Computed values

At the DFT (r2SCAN) level, the (221) surface of Mo3Ru (space group Pm-3n) shows a γ_surf of 3.10 J/m^2.

According to hybrid DFT (HSE06), SbAs₃O₆ (space group P2₁2₁2₁) has a calculated band gap of 3.59 eV.

In the lab, Sb2O5 (C2/c) shows a volume of 11.37 Å³/atom (diffraction). According to hybrid DFT (HSE06), Sb₂O₅ (space group C2/c) has an average volume per atom of 12.4 Å³/atom.

According to DFT (r2SCAN), Sn₂Ge₂O₇ (space group P1̄) has a heat of formation of -1.68 eV per atom.

At the DFT (r2SCAN) level, BeAl2SiO6 (space group Pnma) shows an average volume per atom of 8.0 Å³/atom.

At the r2SCAN+rVV10 level, Bi₂Cd₃OF₁₀ (space group R3̄m) shows a G of 29 GPa and a Young's modulus of 79 GPa.

According to hybrid DFT (HSE06), AlIrO4 (space group Cmmm) has an average volume per atom of 9.8 Å³/atom.

At the DFT (r2SCAN) level, BiGa₂S₄ (space group P4/nnc) shows a heat of formation of -0.72 eV per atom.

At the r2SCAN+rVV10 level, BaNiO2 (space group Cmcm) shows a heat of formation of -2.11 eV per atom.

According to r2SCAN+rVV10, the CsHfReN₄ (0001) surface (space group P3̄) has an E_vac − E_VBM of 4.31 eV.

At the r2SCAN+D4 level, TiTe2 (space group R3m) shows a net magnetization of 0.00 Bohr magnetons per atom.

According to DFT (r2SCAN), K₄Pd₃Se₂ (space group P3̄m1) has a heat of formation of -0.71 eV per atom.

At the the RPA on formation and cohesion (on r2SCAN's orbitals) level, antiperovskite Ba₃SnO (remark: from white Sn) shows a formation energy in the random phase approximation of -1.62 eV per atom.

According to DFT (r2SCAN), the (101) surface of L10 CoPt (space group P4/mmm) has a γ_surf of 1.83 J/m^2.

At the DFT (r2SCAN) level, the Sc₂TeSe₂ (011) surface (space group Immm) shows a γ_surf of 0.32 J/m^2.

In the lab, FeNi3 (phase not stated) shows a saturation magnetisation of 1.22 T. In the lab, FeNi3 (Cu3Au type, Pm-3m) shows an ordered moment of 2.97 μB (for Fe, ordered, neutron diffraction). According to DFT (r2SCAN), FeNi₃ (space group Pmmn) has a maximum on-site magnetic moment of 3.11 μB, a saturation magnetization of 1.38 T, an absolute spin polarisation at the Fermi level of 61 % and a FM stabilisation energy against the most favourable competing order of 80 meV per magnetic atom.

Measurements on Co0.25Ni0.75 (alloy, fcc, Fm-3m) find a saturation moment per atom of 0.876 μB (298 K). Measurements on CoNi3 (alloy, Fm-3m) find an ordered moment of 1.9 μB (for Co, neutron diffuse scattering). At the DFT (r2SCAN) level, CoNi₃ (space group R3̄m) shows a maximum on-site magnetic moment of 2.02 μB, a saturation magnetization of 1.13 T, an absolute spin polarisation at the Fermi level of 75 % and a FM stabilisation energy against the most favourable competing order of 29 meV per magnetic atom.

According to r2SCAN+rVV10, NaBiSe₂ (space group I4₁/amd) has a net magnetization of 0.00 Bohr magnetons per atom.

At the G0W0 with spin-orbit coupling level, SrGeF₆ (space group P4₂/m) shows a calculated band gap of 11.07 eV.

At the DFT (r2SCAN) level, Zr₃GaN (space group Cmcm) shows an average volume per atom of 17.2 Å³/atom.

According to DFT (r2SCAN), the Na₂TbAu₂Te₄ (203̄) surface (space group C2/m) has a γ_surf of 0.25 J/m^2.

At the DFT (r2SCAN) level, Mg₈Zn₃GaSe₁₂ (space group Cm) shows a net magnetization of 0.00 Bohr magnetons per atom.

According to DFT (r2SCAN), the Zr₃NiN (023) surface (space group Cmcm) (NSP calculation) has a work function φ of 4.00 eV.

At the DFT (r2SCAN) level, Ba₄Ge₃O₁₀ (space group C2) shows a calculated density of 5.37 g/cm3, an E_compound − E_competing phases of 38 meV atom⁻¹ and an E_coh of 5.39 eV per atom.

According to DFT (r2SCAN), the (100) surface of Pb2ZrO4 (space group P42/mbc) has a γ_surf of 0.37 J/m^2.

At the DFT (r2SCAN) level, Ag11V12O36 (space group Cm) shows a net magnetization of 0.02 Bohr magnetons per atom.

According to r2SCAN+rVV10, BiCu₃Ni₄O₁₂ (space group Im3̄) has an average volume per atom of 9.2 Å³/atom.

At the r2SCAN+rVV10 level, Sr₂CBi (space group I4̄2d) shows a heat of formation of -0.70 eV per atom.

As measured, CaBe2Ge2 (CaBe2Ge2 type, P4/nmm) has a density of 4.21 g/cm³ (X-ray diffraction). At the DFT (r2SCAN) level, CaBe₂Ge₂ (space group I4/mmm) (NSP calculation) shows a calculated density of 4.22 g/cm3, an E_coh of 3.78 eV per atom and a D(EF) of 0.199 per eV per atom.

At the DFT (r2SCAN) level, a (001)-oriented surface of wadsleyite (Mg₂SiO₄) shows a γ_surf of 1.53 J/m^2.

According to DFT (r2SCAN), PrNb₃O₉ (space group Pna2₁) has a G of 89 GPa and a Young's modulus of 228 GPa.

At the DFT (r2SCAN) level, the (100) surface of SiAs2O5 (space group Cmc21) shows an E_vac − E_VBM of 6.36 eV.